- D019 Co3W (space group P63/mmc), (0001)-plane biaxial strain: -1.2%: DFT-r2SCAN (remark: doubtful) volume per atom 11 Å3/atom [experimental value: unstrained Co3W (P63/mmc): volume 11.69 Å³/atom (diffraction)]
- rhombohedral NiFeF6 (space group R-3): DFT-r2SCAN (remark: doubtful: the cells may be in different spin or electronic states, so their differences needn't come from the stated change) electronic density of states near the Fermi level (within about 0.2 eV) 0.200 states/eV per atom, degree of spin polarisation around E_F 100 %